{"formula": "ordered Ca0.5Sr0.5TiO3", "sg": "Amm2", "case": "-3% biaxial strain parallel to (001)", "xc": "DFT-LDA", "average electron effective mass [m_0]": 0.53}
{"formula": "HfZr2N3", "sg": "I4/mmm", "xc": "DFT (PBE)", "density of electronic states g(E) within roughly 0.2 eV on either side of the Fermi level [states/eV per atom]": 0.318}
{"formula": "ordered W0.5Mo0.5S2", "sg": "R3m", "case": "+2.4% biaxial strain parallel to (0001)", "xc": "MACE-MPA-0+D3(BJ) (machine-learned potential)", "strain energy E_s [meV atom⁻¹]": 20.26, "average in-plane stress (tensile positive) [GPa]": 7.276}
{"formula": "MoTe2", "case": "two-dimensional crystal", "xc": "LAK", "calculated direct gap E_g,dir [eV]": 1.107}
{"formula": "K2HgSnCl6", "sg": "P4/mmm", "xc": "DFT (PBE)", "density of electronic states g(E) within roughly 0.2 eV on either side of the Fermi level [states/eV per atom]": 0.081}
{"formula": "OsGe", "sg": "P213", "case": "-0.8% biaxial strain parallel to (111)", "xc": "GW (G0W0 from PBE)", "calculated direct gap E_g,dir [eV]": 0.707}
{"formula": "ZrVN2", "sg": "P-3m1", "xc": "HSE06 hybrid DFT", "maximum atom-resolved spin moment [μ_B]": 1.199}
{"formula": "In2GaAlO4", "sg": "P-3m1", "xc": "DFT (PBE)", "formation energy per atom [eV per atom]": -1.77}
{"formula": "ordered Cd0.5Zn0.5S", "sg": "R3m", "case": "uniaxial strain ∥ [0001]: -2.4%", "xc": "DFT (PBEsol)", "average electron effective mass [m_0]": 0.14}
{"formula": "ordered Hf0.4Zr0.6S2", "sg": "R-3m", "xc": "DFT (PBE)", "formation energy per atom [eV per atom]": -1.25}
{"formula": "14H-SiC", "sg": "P3m1", "case": "pressure: 2.5 GPa", "measured": "SiC (P3m1) at ambient pressure: volume = 10.35 Å³/atom (diffraction)", "xc": "DFT (PBEsol)", "cell volume per atom [Å3/atom]": 10.2}
{"formula": "CaZn2Si2", "sg": "Imm2", "xc": "PET-MAD-S 1.6 (machine-learned potential)", "formation energy per atom [eV per atom]": -0.24}